DFT results

At the r2SCAN+rVV10 level, nickel gallium sulfide (NiGa2S4) (I-4) (remark: doubtful: the run may have ended in a false, metastable or unconverged electronic or spin state) shows an electronic density of states near the Fermi level (within about 0.2 eV) of 0.427 states/eV per atom and a spin polarization near EF of -100 %. According to PET-OMAD-S (machine-learned potential), Y3CuSi2Al3 (P-62m) has a bulk modulus B of 87 GPa. According to DFT-PBEsol, Ta4FeCo (I422) (+4.5% shear strain between [110] and [001]) has a calculated band-gap energy of 0.00 eV. According to DFT-r2SCAN, Cu2Al2SeSTe2 (C2) (+3% uniaxial strain along [010], other dimensions held) (remark: doubtful) has a static dielectric constant of 9.9. According to DFT-r2SCAN, intermetallic Fe4Pt5 (I4/mmm) has an electronic density of states near the Fermi level (within about 0.2 eV) of 0.802 states/eV per atom, a spin polarization near EF of -55.11 % and a max. atomic spin moment ms of 3.340 μB. At the DFT-PBEsol level, ZnTlAlSe3Te (P1) (-1.5% biaxial strain in the (001) plane) shows a lowest zone-centre optic mode frequency (negative when imaginary) of 53.38 cm⁻¹. According to DFT-r2SCAN, half-Heusler IrTaGe has a density of 13.82 g/cm^3, a mean nearest-neighbour distance of 2.591 Å, an a of 5.984 Å and a ⟨dNN⟩ (Ge site, 4-fold coordination) of 2.591 Å. As measured, it has a = 5.966 Å (cubic half-Heusler (LiAlSi-type), powder XRD). According to DFT-PBEsol, Cu2ZnBr4 (P-42m) (remark: without LO-TO splitting) has a maximum zone-center phonon frequency (no LO-TO splitting) of 207 cm⁻¹. According to DFT-r2SCAN, hexagonal vanadium disilicide (biaxial ε∥ = +1%, (11-20) plane) has a lowest zone-centre optic mode frequency (negative when imaginary) of 158.7 cm⁻¹. At the DFT-PBEsol level, calcium lead oxide (Ca2Pb3O8) (C2/m) shows a static dielectric constant of 11.9. At the EAM (force field) level, intermetallic AgNi (Pm-3m) (remark: without LO-TO splitting) shows a maximum zone-center phonon frequency (no LO-TO splitting) of 204 cm⁻¹. According to TM, intermetallic VFeRhPt (Pmmm) (remark: doubtful) has an electronic density of states near the Fermi level (within about 0.2 eV) of 0.511 states/eV per atom, a Fermi velocity averaged over the Fermi surface of 3.741 10⁵ m/s, a spin polarization near EF of -71.76 % and a max. atomic spin moment ms of 2.746 μB. At the DFT (LDA) level, Sc3Sb2 (R-3m) (on the lattice of Sc3Bi2) shows an electronic density of states near the Fermi level (within about 0.2 eV) of 1.078 states/eV per atom. According to PET-MAD-S 1.6 (machine-learned potential), Ca4CsP2As (P4/mmm) has a polycrystalline shear modulus in the Voigt-Reuss-Hill approximation of 10.30 GPa, an E_VRH of 26.23 GPa, an elastic tensor component C11 of 61.30 GPa, an elastic tensor component C12 of 12.73 GPa, an elastic tensor component C13 of 3.23 GPa and an elastic tensor component C33 of 28.24 GPa. According to Stillinger-Weber (force field), ordered ZnS0.2Te0.8 (R3m) (+1.12% [11-20]/[0001] shear strain) has a lowest zone-centre optic mode frequency (negative when imaginary) of 36.71 cm⁻¹. At the DFT-r2SCAN level, RbLi2PSe3S (Cm) shows an electron band mass of 0.62 m0.